{"compound": "stannite-type Cu₂ZnSiS₄", "method": "DFT (r2SCAN)", "bulk modulus [GPa]": 88}
{"compound": "Y₂ScS₃", "space_group": "P3̄m1", "method": "DFT (r2SCAN)", "bulk modulus [GPa]": 101}
{"compound": "Hf₆Al₂N", "space_group": "Fm3̄m", "method": "DFT-PBEsol", "bulk modulus [GPa]": 138}
{"compound": "monoclinic ZnWO₄", "method": "r2SCAN+U", "bulk modulus [GPa]": 162, "experimental value": "bulk modulus = 145 GPa (wolframite, powder, high-pressure x-ray diffraction)"}
{"compound": "Li₃Mn₃Ti₂O₁₀", "space_group": "C2/m", "method": "r2SCAN+U", "bulk modulus [GPa]": 84}
{"compound": "CrSi", "space_group": "P2₁3", "method": "DFT (r2SCAN)", "bulk modulus [GPa]": 159}
{"compound": "La₂Ni", "space_group": "Pnma", "method": "DFT-PBEsol", "bulk modulus [GPa]": 45}
{"compound": "Zr₂GeTe", "space_group": "P6₃/mmc", "method": "r2SCAN+rVV10", "bulk modulus [GPa]": 106}
{"compound": "Li2ZrN2", "space_group": "P-3m1", "method": "r2SCAN+rVV10", "bulk modulus [GPa]": 146}
{"compound": "Mn₃FeGe₂", "space_group": "Amm2", "method": "DFT (r2SCAN)", "bulk modulus [GPa]": 97}
{"compound": "Ba₄SbCl₅", "space_group": "Pmn2₁", "method": "DFT (r2SCAN)", "bulk modulus [GPa]": 28}
{"compound": "Zr₃BSe₃", "space_group": "P2₁/m", "method": "DFT (r2SCAN)", "bulk modulus [GPa]": 76}
{"compound": "CaMgTi₂O₆", "space_group": "R3", "method": "r2SCAN+U", "bulk modulus [GPa]": 159}
{"compound": "Pr2MgIr2", "space_group": "Immm", "method": "DFT (r2SCAN)", "bulk modulus [GPa]": 89}
{"compound": "Tl16Hg7WTe16", "space_group": "Cm", "method": "r2SCAN+rVV10", "bulk modulus [GPa]": 22}
{"compound": "Pd5Cu2Al", "space_group": "Pbam", "method": "DFT (r2SCAN)", "bulk modulus [GPa]": 175}
{"compound": "Pd3Te4", "space_group": "C2/m", "method": "r2SCAN+rVV10", "bulk modulus [GPa]": 85}
{"compound": "FeB-type HfB", "space_group": "Pnma", "method": "DFT (r2SCAN)", "bulk modulus [GPa]": 204}
{"compound": "inverse spinel NiFe2O4", "space_group": "Imma", "method": "r2SCAN+U+rVV10", "bulk modulus [GPa]": 202, "experimental value": "NiFe2O4 (Fd-3m): bulk modulus = 187.7 GPa (polycrystal, 298 K, adiabatic)"}
{"compound": "Ca₃Cu₂Zn₂P₄", "space_group": "P3̄m1", "method": "r2SCAN+rVV10", "bulk modulus [GPa]": 80}
{"compound": "Sr₂BiO₄", "space_group": "Pbam", "method": "DFT (r2SCAN)", "bulk modulus [GPa]": 99}
{"compound": "MnFe4B2P", "space_group": "I4/mcm", "method": "DFT (r2SCAN)", "bulk modulus [GPa]": 191}
{"compound": "MnNb2O6", "space_group": "Pbcn", "method": "r2SCAN+rVV10", "bulk modulus [GPa]": 152}
{"compound": "CsOsO₃N", "space_group": "Pnma", "method": "DFT (r2SCAN)", "bulk modulus [GPa]": 17}
{"compound": "Pd5TlSe", "space_group": "P4/mmm", "method": "DFT (r2SCAN)", "bulk modulus [GPa]": 140}
{"compound": "A15 V₃Pt", "method": "DFT (r2SCAN)", "bulk modulus [GPa]": 212}
{"compound": "SrRu₂O₈", "space_group": "R3̄", "method": "DFT (r2SCAN)", "bulk modulus [GPa]": 24}
{"compound": "Cu₂VO₃(AsO₄)", "space_group": "Cm", "method": "r2SCAN+U", "bulk modulus [GPa]": 100}
{"compound": "Ca2Co3O8", "space_group": "C2/m", "method": "DFT (r2SCAN)", "bulk modulus [GPa]": 152}
{"compound": "AgGa₃(NO₂)₄(NO₃)₁₆", "space_group": "P1", "method": "r2SCAN+rVV10", "bulk modulus [GPa]": 16}
{"compound": "LaAg₂Bi₂", "space_group": "Cmcm", "method": "r2SCAN+rVV10", "bulk modulus [GPa]": 65}
{"compound": "VCr2C2", "space_group": "Cmcm", "method": "DFT-PBEsol", "bulk modulus [GPa]": 317}